Computed values

1. Rb2KAg3Sb2 (space group R-3m), Sr substituting for K, 1 in 4: PET-MAD-S 1.6 (machine-learned potential) substitution energy -0.01 eV
2. Pt$_{6}$Al$_{7}$InSi (space group P1, #1): DFT-r2SCAN bulk modulus 166 GPa
3. Ca2SnO4 (space group Pbam), (100) surface, 5.7 Å film: DFT-PBEsol surface energy 1.62 J/m2
4. Fe$_{2}$ZnAl (space group I$\bar{4}$m2, #119), (100)-oriented surface, slab thickness = 7.2 Å: DFT-HSE06 density of states within about 0.2 eV of the Fermi level 0.274 states/eV per atom, spin polarisation near the Fermi level 0.63 %, largest spin moment on one atom 3.131 μB
5. Zr2Se3Te (space group C2/m), sheet, 1 layer: HSE06+D3 electron affinity 4.92 eV
6. Sc$_{6}$InAl$_{5}$ (space group Immm, #71), point defect V$_{Sc}^{0}$ (next to 6 Al, 2 In and 6 Sc), 24-atom cell, chemical potentials of the pure elements: PET-OMAD-S (machine-learned potential) formation energy 1.17 eV
7. Cd$_{3}$ZnS$_{2}$Te$_{2}$ (space group Pmm2, #25), point defect V$_{S}^{0}$ (next to 4 Cd), 32-atom cell, chemical potentials of the pure elements: r²SCAN+rVV10 formation energy 3.03 eV
8. Bi$_{2}$Sb$_{4}$Se$_{4}$Te$_{5}$ (space group P1, #1), point defect Se$_{Sb}^{0}$ (site 2 of 4), 30-site supercell: r²SCAN+D3(BJ) (remark: doubtful) net spin moment of the cell 0.000 μB, largest spin moment on one atom 0.000 μB
9. Ba$_{2}$HfO$_{4}$ (space group I4/mmm, #139): DFT-HSE06 (remark: doubtful: two programs disagree under PBEsol) volume 16.5 Å³/atom
10. γ′-gallium(II) selenide: SCAN+rVV10 volume 24.8 Å³/atom; vs experiment: GaSe (P63/mmc): volume = 24.13 Å³/atom (diffraction)
11. TaWS2Se2, neutral Se vacancy (next to 1 Ta and 2 W) in a sheet, 36-atom cell: MS-PBEl (remark: doubtful) work function 5.49 eV
12. TiNi$_{2}$SiGe (space group Fmm2, #42): PET-OMat-S (machine-learned potential) volume 13.5 Å³/atom